Calculated properties

At the r²SCAN level, the tetragonal zircon bismuth vanadate (110) surface (#141) (7.7 Å thick) shows an electron affinity of 5.3 eV. At the r²SCAN+rVV10 level, an isolated sheet of Mo1 Se2 Te2 W1 (#31) (1-layer) (remark: doubtful: it includes the strain energy of another functional's geometry) shows a formation energy of -0.3 eV per atom. According to r²SCAN, the B2 Fe1 Ni1 (100) surface (#31) (7.7 Å thick) (remark: doubtful) has a density of states within about 0.2 eV of the Fermi level of 0.375 states/eV per atom. According to PBE, Mg1 Nb2 O5 (#63) (remark: doubtful: it includes the strain energy of another functional's geometry) has a formation energy of -2.5 eV per atom. According to SevenNet-l3i5 (machine-learned potential), Hf1 Si4 Ti1 (#22) has a bulk modulus of 149 GPa. According to r²SCAN, the Fe2AlB2 MAB phase (100) surface (5.8 Å thick) has a magnetic moment of 0.7 μB per atom. At the rSCAN level, an isolated sheet of cadmium chloride (#166) (3 layers thick) shows a computed band gap of 4.2 eV. In the lab, bulk CdCl2 (R-3m) shows a band gap of 6.4 eV (single crystal, near-normal-incidence reflectance). At the PBEsol level, a neutral native O interstitial in Hf1 O3 Zn1 (#155) (supercell of 40 atoms) shows a largest shift of a host atom of 0.731 Å. At the PBEsol level, Al substituting for Hg in HgTe (F-43m) (1 in 16) (remark: doubtful) shows a substitution energy of -0.3 eV. At the MACE-MPA-0 (machine-learned potential) level, the (010) surface of rammelsbergite (NiAs2) (Pnnm) (8.6 Å film) shows a surface energy of 0.7 J/m². According to PBE, the bcc iron (001) surface (7.0 Å thick) has a density of states within about 0.2 eV of the Fermi level of 1.077 states/eV per atom, a spin polarisation near the Fermi level of -41.33 % and a largest spin moment on one atom of 3.079 μB. According to PBE, Si1 Sn3 (#156) has a density of 4.959 g/cm³, a mean distance to the nearest neighbour of 2.699 Å, a lattice constant a of 4.476 Å, a lattice constant c of 7.414 Å, a mean distance from Si to its 4 nearest neighbours of 2.691 Å and a mean distance from Sn to its 4 nearest neighbours of 2.779 Å. At the r²SCAN level, a neutral Mg-site vacancy (6-fold site) in α-magnesium antimonide (Sb-rich limit, 45-atom supercell) shows a formation energy of 1.4 eV. At the LDA level, the (111) surface of Pd (Fm-3m) (15.7 Å film) shows a computed band gap of 0.0 eV. In the lab, bulk Pd (Fm-3m) shows a band gap of 0 eV (a metal, no gap). At the optB88-vdW level, As1 Ga2 Sb1 (#156) shows a density of states within about 0.4 eV of the Fermi level of 0.051 states/eV per atom. At the LDA level, the Mn1 Zn1 (110) surface (#221) (6.2 Å thick) shows a magnetic moment of 1.6 μB per atom.